According to PET-MAD-S 1.6+D3(BJ) (machine-learned potential), CuAgAl2Se4 in I-4 has a GH of 21.65 GPa, an isotropic Young's modulus in the Voigt–Reuss–Hill (VRH) scheme of 58.37 GPa, an ω_max(Γ) of the simulation cell of 368.1 cm⁻¹ and a ΔH_mix relative to CuAlSe₂ (I4̄2d) and AgAlSe₂ (I4̄2d) of 9.253 meV per atom.

According to PBEsol, a neutral barium self-interstitial in benitoite-type BaTiSi₃O₉ (vs. pure elements, 28 atoms/cell) (remark: doubtful: it includes the strain energy of another functional's geometry) has a formation energy of 0.26 eV.

At the r2SCAN level, the (010) surface of CrNb2CN2 in Imm2 (4.3 Å film) shows a γ_surf of 1.32 J m⁻².

According to HSE06, MgZnCd2O4 in Amm2 (remark: doubtful: it includes the strain energy of another functional's geometry) has a ΔH_mix relative to MgZn₃O₄ (Amm2) and MgCd₃O₄ (Amm2) of 5.432 meV per atom.

According to LDA, Ti₂Ag in I4/mmm, No. 139 has a density of states within about 0.4 eV of the Fermi energy of 0.791 states/eV per atom.

According to PET-OMAD-S (machine-learned potential), Au₂CuSn₃ in R3̄c, No. 167 (remark: without LO-TO splitting) has a highest Γ-point phonon frequency of 206 cm⁻¹.

According to PBE+D3(BJ), a 2D sheet of ordered NiS₀.₅Te₀.₅ in R3m, No. 160 (1 monolayer) has a cleaving energy of 0.83 J m⁻².

At the LDA (VWN) level, tellurium on the iodine site (4-fold site) in Na₄BaS₂I₂ in P4/mmm, No. 123 (25% Te doping) shows a total magnetization of the cell of 0.926 Bohr magnetons and a max. atomic spin moment ms of 0.291 Bohr magnetons.

At the PBEsol level, CuGaOS (112̄0) in P3m1, No. 156 (d_slab = 5.2 Å) shows a calculated Eg of 0.00 eV.

As measured, TlPbI3 (Cmcm) has a volume of 40.81 Å³/atom (diffraction). At the r2SCAN level, TlPbI3 in Cmcm shows a volume per atom of 42.2 Å³ per atom.

At the LDA level, ordered AlAs₀.₅P₀.₅ (112̄0) in P3m1, No. 156 (d_slab = 7.9 Å) shows a valence band maximum below the vacuum level of 5.78 eV.

According to PBEsol, Au substituting for Co in IrCoAl2 in P4/mmm (12.5% Au) has a cell length a of 2.949 Å, a unit-cell parameter c of 5.812 Å, an average bond length at the dopant site (8 nearest neighbors) of 2.583 Å and an atomic volume change ΔΩ/Ω0 of 2.199 %.

At the r2SCAN level, a 2D sheet of ordered CuS₀.₅Te₀.₅ in P4mm, No. 99 (4L) (remark: doubtful) shows a vacuum work function of 5.01 eV.

According to r2SCAN, LaFeSi (100) in P4/nmm, No. 129 (d_slab = 12.1 Å) (remark: doubtful) has a density of states within about 0.2 eV of the Fermi energy of 1.027 states/eV per atom.

At the rev-vdW-DF2 level, a neutral N vacancy (site 2 of 2) in BN in P-6m2 (36-atom cell, B-rich) shows a formation energy of 5.32 eV.

At the PBE level, a neutral monovacancy (site 2 of 2) in Re in P6₃/mmc, No. 194 (vs. pure elements, 36 atoms/cell) shows a formation energy of 3.56 eV.

At the PBE level, Pb₂TiSnO₆ in R3m, No. 160 shows a mean electronic dielectric constant ε∞ of 6.638.

According to PBEsol, PdSi (001) in Pmmn, No. 59 (d_slab = 15.0 Å) has a γ_surf of 1.21 J m⁻².

At the r2SCAN level, a (110) slab of GaBi (≈9 Å thick, Bi → Sb substitution at the outermost Bi sites) shows a calculated minimum direct energy gap of 0.529 eV.

According to PBEsol, InBiGaAlSb₄ (100) in I4̄, No. 82 (d_slab = 12.8 Å) has a γ_surf of 0.28 J m⁻².

According to PBE, titanium on the hafnium site (3-fold site) in Hf₈C₅ in R3̄m, No. 166 (1-in-16 replacement) has a density of states within about 0.4 eV of the Fermi energy of 0.411 states/eV per atom.

At the revPBE level, BiTaO₄ (110) in I4₁/amd, No. 141 (d_slab = 10.6 Å) shows a valence band maximum below the vacuum level of 7.13 eV.

At the PBE level, ZrPtGe₂ (100) in Pmn2₁, No. 31 (d_slab = 8.2 Å) shows a vacuum work function of 4.09 eV.

According to PBEsol, HfSnO₄ (110) in I4₁md, No. 109 (d_slab = 9.6 Å) has a valence band maximum below the vacuum level of 7.88 eV.

At the PBEsol level, ordered Zr₀.₅Ti₀.₅Si (010) in Pmc2₁, No. 26 (d_slab = 15.5 Å) (remark: doubtful: it includes the strain energy of another functional's geometry) shows a γ_surf of 2.54 J m⁻².

At the PBEsol level, AlGa₂N₃ (100) in Imm2, No. 44 (d_slab = 9.5 Å) shows a valence band maximum below the vacuum level of 5.82 eV.

At the GFN1-xTB (tight binding) level, a neutral Ge vacancy (site 3 of 7) in Ge7Si3 in R3m (30-atom cell) shows a calculated E_LUMO − E_HOMO of 0.000 eV.

According to LDA, K₂Pb₃P in R3̄m, No. 166 has an ω_max(Γ) of the simulation cell of 133.6 cm⁻¹.

According to r2SCAN, Nb2C in P-3m1 (under -1% of biaxial strain in the (0001) plane) has a density of states within about 0.4 eV of the Fermi energy of 0.389 states/eV per atom.

Measurements on GaP0.5As0.5 (alloy, F-43m) find a band gap of 2.0 eV (300 K). At the LDA level, ordered GaP₀.₅As₀.₅ in R3m, No. 160 shows a calculated widest gap in the density of states around EF of 1.021 eV and a calculated E_LUMO − E_HOMO of 1.021 eV.

According to PBE, N substituting for C in Al2CS in R3m (under -2% of biaxial strain in the (0001) plane (on the ordered crystal's own axes), 1 in 7) has a cell length a of 3.386 Å, a unit-cell parameter c of 18.25 Å, an average bond length at the dopant site (4 nearest neighbors) of 1.971 Å and an atomic volume change ΔΩ/Ω0 of -0.725 %.

At the WC level, the (001) surface of YInN2 in I41/amd (9.3 Å film) shows an electron affinity (EA) of 3.59 eV.